First-principles data

When CeCu2Si2 [I4/mmm] is calculated with AM05, the bulk modulus is 129 GPa. Experimentally, CeCu2Si2 (I4/mmm) has a bulk modulus of 112 GPa (powder, synchrotron X-ray equation of state in a diamond-anvil cell).
We ran optB88-vdW, under hydrostatic pressure on hausmannite (trimanganese tetroxide) and found that its bulk modulus is 126 GPa. In the lab, it shows a bulk modulus of 137 GPa (hausmannite, powder, isothermal, pressure derivative assumed 4, static compression).
When Li [Im-3m] is calculated with r2SCAN, the bulk modulus is 14 GPa. Experiment gives it a bulk modulus of 11.5 GPa (compressibility).
We ran vdW-DF-cx on skutterudite CeFe4P12 and found that its bulk modulus is 171 GPa. Measurements on CeFe4P12 (Im-3) find a bulk modulus of 162 GPa (filled skutterudite, high-pressure X-ray diffraction).